Computed values

orthorhombic Mo2Ti [#69], +0.5% (010) biaxial strain
functional: DFT-PBEsol
a: 3.133 Å
b-axis lattice constant: 4.494 Å
c-axis length: 13.19 Å
density: 8.578 g/cc
⟨d_NN⟩: 2.684 Å
shortest Ti–X distance (X in the first shell): 2.714 Å

monoclinic Co3Ir3MoTa [#6]
functional: optB88-vdW
DOS near E_F (about ±0.2 eV): 0.763 states/eV per atom
spin polarization near E_F: 10.73 %
maximum local spin moment: 0.456 μ_B

tetragonal AgAl5MoW [#123], +2.4% (100) biaxial strain
functional: PET-MAD-S 1.6 (machine-learned potential)
E(ε) − E(0): 10.47 meV/atom
avg. in-plane stress (+ = tension): 4.277 GPa

trigonal Al3As2P [#156]
functional: HSEsol
computed direct gap E_g,dir: 2.943 eV

cubic O3SrTi
functional: DFT-PBEsol
electron effective mass: 0.54 mₑ
expt.: electron mass 1.5 mₑ (a cyclotron mass, at a low temperature, by quantum oscillations, on electron-doped single crystals)

trigonal S2Ti [#164], uniaxially strained by -1.2% along [1-100]
functional: GFN1-xTB (tight binding)
remark: doubtful: it relaxed to a cell whose proportions differ from the given one's by over 8%; without LO-TO splitting
ω_max(Γ): 313 cm^-1

rhombohedral ordered KO3Br0.5Cl0.5 [#160], uniaxially strained by +1.2% along [1-100]
functional: DFT-PBEsol
a: 5.887 Å
c-axis length: 16.94 Å
density: 2.857 g/cc
⟨d_NN⟩: 1.840 Å
shortest Cl–X distance (X in the first shell): 1.507 Å
first-shell Cl bond distance (max.): 1.508 Å

orthorhombic AgAuTe [#63]
functional: optB88-vdW
remark: doubtful: it relaxed to a cell whose proportions differ from the given one's by over 8%
volume: 25.0 Å³ per atom